DFT results

Formula, Space group, System, Method, Remark, Result, experiment
Ta₂Pt₄Ni₃, -, "slab model of the (001) surface, film thickness ~8 Å, plane indexed on the ordered lattice, Pd replacing the outermost Ni atoms", DFT (r2SCAN), -, density of states within about 0.2 eV of the Fermi energy 0.833 states/eV per atom, -
tetragonal LaVO₄, I4₁/amd, "Ti_V center, 1 out of 6", DFT (PBEsol), -, total magnetization of the cell 1 Bohr magnetons; max. atomic spin moment m_s 0.136 Bohr magnetons, -
SrB₂C₂, I4/mcm, -, hybrid DFT (HSE06), -, calculated smallest valence-to-conduction band gap at the same k-point 1.398 eV; directional harmonic mean hole mass ⟨1/m_h*⟩⁻¹ 0.490 m₀, -
SnSSe, P6₃mc, "In_Sn center, 1 out of 8", r2SCAN+D3(BJ), -, energy of substitution 0.39 eV, -
Ti₅Si (100), Cmmm, d_slab = 7.8 Å, HISS, -, density of states within about 0.2 eV of the Fermi energy 0.563 states/eV per atom, -
MoCo₆Al, P-6m2, "Vac_Co⁰ center (site 2 of 2), 24 atoms per supercell", DFT (PBEsol), -, density of states within about 0.4 eV of the Fermi energy 1.284 states/eV per atom; spin polarisation near the Fermi level -32.99 %; total magnetization of the cell 13.01 Bohr magnetons; max. atomic spin moment m_s 0.979 Bohr magnetons, -
GeBi₂Te₄, R-3m, -, GW (G0W0 from r2SCAN), -, calculated width of the largest electronic gap close to E_F 0.952 eV; calculated gap between the highest occupied and lowest unoccupied levels 0.952 eV, band gap 0.2 eV
LaScGa6, P4/mmm, "neutral N interstitial, 32-atom cell, from the pure elements", DFT (r2SCAN), -, E_form 0.25 eV, -
delafossite CuGaO2, R-3m, "Mo substituting for Ga, 14.3% Mo", PBEsol+DMFT, -, largest lasting magnetic moment of any d shell in the paramagnetic regime 2.767 Bohr magnetons; max. d-shell μ_inst 2.932 Bohr magnetons, -
TiNb₄WC₄, P-1, "Sc_Ti center, 1 out of 4", DFT (PBEsol), -, energy of substitution 0.31 eV, -
FeRh₂Pt, I-4m2, -, SevenNet-0 (machine-learned potential), -, G_H 61.83 GPa; E_VRH 169.3 GPa; elastic stiffness constant C11 255.0 GPa; elastic stiffness constant C12 190.5 GPa; elastic stiffness constant C13 194.3 GPa; elastic stiffness constant C33 280.2 GPa, -
Ga3AlP2Sb2, Amm2, -, hybrid DFT (HSE06), -, calculated width of the largest electronic gap close to E_F 0.918 eV; calculated gap between the highest occupied and lowest unoccupied levels 0.918 eV, -
YCoGe, P4/nmm, "Vac_Y⁰ center, 24 atoms per supercell", DFT (r2SCAN), -, average outward displacement of the defect's nearest neighbors -0.013 angstrom; maximum host-atom displacement Δr_max 0.118 angstrom, -
Li₈Rh₄AlGa₃, P-43m, -, LAK, -, cell volume per atom 13.7 Å^3/atom, -
MnIr₃, Pm-3m, -, DFT (PBEsol), -, density of states within about 0.2 eV of the Fermi energy 0.886 states/eV per atom; mean Fermi velocity ⟨v_F⟩ 4.528 10⁵ m/s; spin polarisation near the Fermi level 44.37 %; max. atomic spin moment m_s 2.327 Bohr magnetons, -
Cu₂Al, -, "slab model of the (001) surface, roughly 11 Å in thickness, outermost Al sites occupied by In", hybrid DFT (HSE06), -, density of states within about 0.2 eV of the Fermi energy 0.281 states/eV per atom, -
CrFePd₆, P4/mmm, -, DFT (r2SCAN), -, formation energy from the elements -0.14 eV/atom, -
Sr₅Ca, P-62m, -, BEEF-vdW, -, formation energy from the elements 0.01 eV/atom, -
NiCuAl (001), Cmcm, d_slab = 7.6 Å, DFT (r2SCAN), -, calculated energy gap 0.00 eV, -
ZrIr₂In (100), I4/mmm, d_slab = 4.3 Å, hybrid DFT (HSE06), doubtful, density of states within about 0.2 eV of the Fermi energy 0.502 states/eV per atom, -
MnCuGa, P63/mmc, "(10-10) surface, 10.6 Å film", DFT (PBEsol), -, magnetization M 1.01 μ_B/atom, -
ScGe2, C2/c, "neutral Ge vacancy (site 2 of 3), 48-atom cell", HISS, -, density of states within about 0.4 eV of the Fermi energy 0.332 states/eV per atom, -
MgScIr₂Ga₂, -, "slab model of the (11-20) surface, roughly 9 Å in thickness, outermost Ga sites occupied by Al", DFT (r2SCAN), doubtful, density of states within about 0.2 eV of the Fermi energy 0.364 states/eV per atom, -
ScNiAl₄ (110), P2₁/m, d_slab = 11.4 Å, DFT (PBEsol), -, density of states within about 0.2 eV of the Fermi energy 0.462 states/eV per atom, -
Pd₂GeSi (110), P4mm, d_slab = 9.6 Å, HISS, doubtful, electron work function 4.80 eV, -
In2AsBi, P-4m2, "neutral In vacancy, 32-atom cell, from the pure elements", BEEF-vdW, doubtful: it includes the strain energy of another functional's geometry, E_form 0.81 eV, -
LaFeSn3, I4mm, -, PBEsol+DMFT, -, calculated energy gap 0.00 eV, -
Ta₅Mn₄Rh, P4/mmm, -, DFT (r2SCAN), -, formation energy from the elements -0.17 eV/atom, -
IrGe₄, P3₁21, "Sc_Ir center, 1 out of 6", SevenNet-0 (machine-learned potential), -, energy of substitution 0.14 eV, -
Cr3Si-type Mo₃Si, -, "Na_Mo center, 1 out of 24", DFT (PBEsol), -, density of states within about 0.4 eV of the Fermi energy 0.497 states/eV per atom, -
InAu₂SbBi₂ (11-20), R3m, d_slab = 4.7 Å, BLYP, -, surface energy per unit area 0.17 J/m2, -
In₇P₄As₃, Cm, -, M06-SX, -, calculated width of the largest electronic gap close to E_F 1.097 eV; calculated gap between the highest occupied and lowest unoccupied levels 1.097 eV, -